CGaNNb in P-6m2, hexagonal
functional: DFT-r2SCAN
N(E) within ~0.2 eV of EF: 0.515 states/eV per atom

Ge2O6SrZn in R-3, rhombohedral
functional: DFT-PBEsol
C13: 35.61 GPa
C33: 182.7 GPa
C44: 26.85 GPa
Poisson's ratio from the Hill-averaged bulk and shear moduli: 0.293
polycrystalline longitudinal sound velocity: 6.082 km s⁻¹
transverse elastic wave velocity in the polycrystal: 3.288 km s⁻¹

ClLuO4Sb2 in P4/mmm, tetragonal
functional: DFT-r2SCAN
hole effective mass mh* harmonically averaged over directions: 0.819 m₀
GH: 48.88 GPa
Hill Young's modulus EH: 123.5 GPa
C11: 200.5 GPa
C12: 114.8 GPa

Ag2CeN2 in P-3m1, trigonal
functional: PET-OMat-S (machine-learned potential)
volume: 15.5 A^3/atom

HfSb in Cmcm, orthorhombic
functional: DFT-r2SCAN
calculated energy gap: 0.00 eV

ordered LiAlSe0.5S1.5 in Amm2, orthorhombic, P1 order with 50% unlike pairs
functional: BLYP
remark: doubtful: it includes the strain energy of another functional's geometry
energy relative to the C2 ordering: 124.0 meV per atom

Ag2O2Pd in Immm, orthorhombic
functional: r2SCAN+rVV10
volume: 13.4 A^3/atom
lab value: volume = 13.56 Å³/atom (diffraction)

NbSn4 in I-42m
functional: DFT-r2SCAN
N(E) within ~0.4 eV of EF: 0.496 states/eV per atom

NbS4Te2W2 in P3m1, trigonal
functional: rev-vdW-DF2
D_calc: 7.442 g cm⁻³
⟨dNN⟩: 2.560 Å
unit-cell parameter a: 3.258 Å
lattice parameter c: 20.48 Å
average nearest-neighbor distance at the 6-coordinate Nb site: 2.809 Å

half-Heusler PbPtZr
functional: PET-OMAD-S (machine-learned potential)
heat of formation: -0.77 eV/atom

ordered Ta4CoAl0.5Ga0.5 in P422, tetragonal, -2% biaxial strain in the (001) plane
functional: PET-OMat-S (machine-learned potential)
volume: 16.1 A^3/atom

BeCu2PbTe4 in Ama2
functional: DFT-PBEsol
D_calc: 6.497 g cm⁻³
⟨dNN⟩: 2.537 Å
unit-cell parameter a: 8.430 Å
length of lattice vector b: 8.484 Å
lattice parameter c: 12.21 Å

Al4CoLa2Ru3 in P-4m2, tetragonal, on the lattice of La2Ru3CoGa4
functional: PET-OMat-S (machine-learned potential)
GH: 28.86 GPa
Hill Young's modulus EH: 78.91 GPa
C11: 140.0 GPa
C12: 100.7 GPa
C13: 69.71 GPa
C33: 134.3 GPa

FeCu2Ga3 in P4/mmm
functional: DFT-r2SCAN
remark: without LO-TO splitting
highest-frequency Γ mode without LO–TO splitting: 246 cm^-1

LaYMn4Si4 in Cmmm
functional: mBEEF
magnetic moment per atom: 0.91 Bohr magnetons per atom

Ca2ZnSb2 in C2/m
functional: N12
N(E) within ~0.2 eV of EF: 0.218 states/eV per atom